Compound; Space group; Case; Functional; Remark; Highest zone-center phonon [cm⁻¹]; experiment
ordered Ge0.75Sn0.25; P-3m1, trigonal; -0.8% biaxial strain parallel to (0001); DFT-PBE; without LO-TO splitting; 262; -
WO3; P4/nmm, tetragonal; -1.6% biaxial strain parallel to (001); WC; without LO-TO splitting; 1101; -
LiAlO2; R-3m, rhombohedral; -; DFT-PBE; without LO-TO splitting; 829; -
ordered K0.5Li0.5Te; P63/mmc, hexagonal; pressure: 1.5 GPa; DFT-r2SCAN; without LO-TO splitting; 209; -
hcp Mg; P63/mmc; -; PBE+D3; without LO-TO splitting; 262; highest zone-centre phonon 7.23 THz (hcp, 290 K, Γ3+ mode, from force-constant fit to measured phonon data)
Tl2Te5; I4/m, tetragonal; -; DFT-PBEsol; without LO-TO splitting; 151; -
ordered Hf0.5Ti0.5N; P3m1, trigonal; -; MACE-MPA-0 (machine-learned potential); without LO-TO splitting; 534; -
ZnSnPAs; Pmm2, orthorhombic; +1% uniaxial deformation along [010], cell otherwise fixed; PET-OMat-S (machine-learned potential); without LO-TO splitting; 298; -
RhCoAl4; P4/mmm, tetragonal; -; DFT (LDA); without LO-TO splitting; 418; -
beta-SiC; -; -0.5% biaxial strain parallel to (001); DFT-PBEsol; without LO-TO splitting; 794; unstrained SiC (3C (zinc blende), F-43m): highest zone-centre phonon 797.5 cm⁻¹ (292 K, FTIR reflectance)
Cu2O; Pn-3m; -0.75% uniaxial strain along [001]; LDA+U; without LO-TO splitting; 685; unstrained Cu2O (cuprite, Pn-3m): highest zone-centre phonon 605 cm⁻¹ (single crystal, infrared reflectance with Kramers-Kronig transformation)
1T-TaSe2; P-3m1; -4.5% biaxial strain in the (0001) plane, other dimensions held; PBE+D3(BJ); without LO-TO splitting; 285; -
ordered In0.5Ga0.5P; P-4m2, tetragonal; using the InGaAs2 cell parameters; DFT-PBEsol; without LO-TO splitting; 291; unstrained In0.5Ga0.5P (alloy, F-43m): highest zone-centre phonon 372 cm⁻¹ (infrared transmission)
Mo3ReS8; Imm2, orthorhombic; -; GFN1-xTB (tight binding); "doubtful: it relaxed to a cell whose proportions differ from the given one's by over 8%; without LO-TO splitting"; 401; -
SrPbBr4; P4/nmm, tetragonal; -; vdW-DF-C09; without LO-TO splitting; 163; -
AgInSTe; I212121, orthorhombic; -; PET-MAD-S 1.6 (machine-learned potential); without LO-TO splitting; 287; -